DFT results

## RhBa₃O₆ [C2/m, no. 12]
HSE12s results
remark: not the ground state
maximum local spin moment: 1.597 Bohr magnetons

## Sn₂CoI₆ [C2/m, no. 12], at the lattice parameters of CoPb₂I₆
SCAN+rVV10 results
remark: doubtful: the run may have ended in a false, metastable or unconverged electronic or spin state
maximum local spin moment: 2.367 Bohr magnetons

## MnCu₂SiSe₄ [I4̄2m, no. 121], at the lattice parameters of Cu₂CdSiSe₄
SCAN results
maximum local spin moment: 4.419 Bohr magnetons

## CuF₂ [Cmce, no. 64]
HSE06+D3(BJ) results
maximum local spin moment: 0.841 Bohr magnetons
measured: CuF2 (monoclinic distorted rutile, P21/c): ordered moment 0.75 μB (for Cu, neutron powder diffraction)

## CoBa₃O₆ [C2/m, no. 12]
r2SCAN results
remark: doubtful: two programs disagree under PBEsol
maximum local spin moment: 1.825 Bohr magnetons

## CdMnTe2 [Pmm2]
PBEsol+SOC results
remark: not the ground state
maximum local spin moment: 4.310 Bohr magnetons
maximum absolute local orbital moment: 0.028 Bohr magnetons

## MnAuO₂ [C2/m, no. 12]
SCAN results
remark: not the ground state
maximum local spin moment: 3.735 Bohr magnetons

## Bi2CrAlO6 [R3], on the lattice of Bi2CrGaO6
BLYP results
maximum local spin moment: 2.749 Bohr magnetons

## Sr3Mg2CoO6 [C2]
AM05 results
maximum local spin moment: 2.374 Bohr magnetons

## Na2MoOBr5 [I4mm]
DD-PBE0 results
remark: not the ground state
maximum local spin moment: 0.510 Bohr magnetons

## FeC₂N₂S₂ [C2/m, no. 12], under uniaxial strain of +0.75% in the [100] direction
r2SCAN+rVV10 results
remark: not the ground state
maximum local spin moment: 3.397 Bohr magnetons
ΔE vs. the undeformed cell: 0.354 meV atom⁻¹
longitudinal stress in uniaxial tension (+) or compression (−): 0.937 GPa
measured: unstrained FeC2N2S2 (C2/m): ordered moment 4.95 μB (for Fe, 10 K, neutron powder diffraction)

## TlErSe₂ [R3̄m, no. 166]
HSE06 results
maximum local spin moment: 3.002 Bohr magnetons

## gamma-Ni₂SiO₄, biaxially strained by -1.5% in the (111) plane
HSE06 results
maximum local spin moment: 1.738 Bohr magnetons
ΔE vs. the undeformed cell: 5.289 meV atom⁻¹
⟨σ∥⟩ (tension positive): -6.156 GPa
measured: Ni2SiO4 (Pnma): ordered moment 2.08 μB (for Ni, the larger of two sites' moments, at 2 K, by neutron diffraction, on a powder)

## VCdAg₂S₂Te₂ [Fmm2, no. 42]
HSE06 results
maximum local spin moment: 1.166 Bohr magnetons

## FrOsF6 [R-3m], +2% biaxial strain in the (10-10) plane
PBEsol results
maximum local spin moment: 1.588 Bohr magnetons
ΔE vs. the undeformed cell: 1.090 meV atom⁻¹
⟨σ∥⟩ (tension positive): 0.428 GPa

## Y₂EuO₄I [P4/mmm, no. 123], at the lattice parameters of EuSb₂O₄I
PBEsol results
maximum local spin moment: 6.046 Bohr magnetons